Simulation summary

r2SCAN predicts that TaSi (Pnma) (+0.5% uniaxial strain along [001]) has a volume of 15.2 Å³ per atom.
PBEsol gives InGaPAs (P2221) a volume of 23.9 Å³ per atom.
PET-MAD-S 1.6+D3(BJ) (machine-learned potential) gives ordered ZnSe$_{0.5}$Te$_{0.5}$ (P3m1) a lowest optical phonon at the zone centre (negative if imaginary) of 29.64 cm⁻¹.
r2SCAN predicts that WOCl$_3$ (Cmcm) has a calculated band gap of 0.00 eV.
HISS gives Ca2CoPt3 (R-3m) (remark: not the ground state) a lowest optical phonon at the zone centre (negative if imaginary) of 64.47 cm⁻¹.
r2SCAN predicts that GaY$_4$N$_5$ (Imm2) has an electron effective mass of 0.33 electron masses.
LC-ωPBE predicts that CuAu-type CuInS$_2$ (+3% biaxial strain in the (110) plane) has a calculated smallest direct gap of 6.135 eV, an energy relative to the unstrained cell of 8.835 meV/atom and a mean in-plane stress, positive in tension of 2.234 GPa. When unstrained CuInS2 (chalcopyrite, I-42d) is measured, the band gap is 1.55 eV.
r2SCAN+rVV10 predicts that GaBi3SeTe5 (Pm) (remark: doubtful: the gap is so narrow that the bands may be inverted) has a hole mass (harmonic mean over directions) of 0.364 m_e.
PET-OMat-S (machine-learned potential) predicts that TiNbMoZn (P4mm) (-3% uniaxial strain along [001], other dimensions held) has a lowest optical phonon at the zone centre (negative if imaginary) of 143.2 cm⁻¹.
WC predicts that Zr$_4$RhGe (I422) has a density of states within about 0.2 eV of the Fermi level of 1.025 states/eV per atom.
r2SCAN gives rock-salt ZnO (-1.5% uniaxial strain along [001]) a volume of 9.8 Å³ per atom. When unstrained ZnO (P63mc) is measured, the volume is 11.90 Å³/atom (293 K, diffraction).
LDA predicts that RbScSe$_2$ (R$\bar{3}$m) has a volume of 25.6 Å³ per atom.
B1WC predicts that PbO (Imm2) has a calculated band gap of 2.06 eV. Experimentally, PbO (phase not stated) has a band gap of 2.0 eV.
PBEsol predicts that ordered Sn$_{0.5}$Ge$_{1.5}$C (P3m1) (at 5 GPa) has a volume of 16.1 Å³ per atom.
r2SCAN+D3(BJ) gives BaRh2Zn (R-3m) a formation energy of -0.31 eV per atom.
PBEsol gives AuIn2 (Fm-3m) (+1.6% uniaxial strain along [111], other dimensions held) a calculated band gap of 0.00 eV. In experiments on unstrained AuIn2 (Fm-3m), the band gap is 0 eV (a metal, no gap).
r2SCAN predicts that chalcopyrite AgAlSe2 (I-42d) (+2% uniaxial strain along [100], other dimensions held) has a calculated band gap of 1.73 eV. In the lab, unstrained AgAlSe2 (I-42d) shows a band gap of 2.55 eV.
BEEF-vdW predicts that CaAu$_2$Si (R$\bar{3}$m) has a formation energy of -0.38 eV per atom.
r2SCAN+D4 gives MgHgZnSe$_3$ (P3m1) (remark: without LO-TO splitting) a highest zone-center phonon of 300 cm⁻¹.
r2SCAN predicts that ordered Al$_{0.75}$Ga$_{0.25}$O (P1) (+1.2% uniaxial strain along [001]) (remark: without LO-TO splitting) has a highest zone-center phonon of 744 cm⁻¹.
r2SCAN+SOC gives AuSb$_2$ (Pnnm) a volume of 26.4 Å³ per atom. As measured, AuSb2 (Fm-3m) has a volume of 24.57 Å³/atom (diffraction).
PBEsol predicts that In2GaAlAs4 (P3m1) has a formation energy of -0.25 eV per atom.
PBEsol predicts that Cs2BaMnBr6 (P-3m1) has a volume of 39.6 Å³ per atom.
vdW-DF3-opt2 gives GaAl$_3$N$_3$P (Amm2) a bulk modulus of 145 GPa.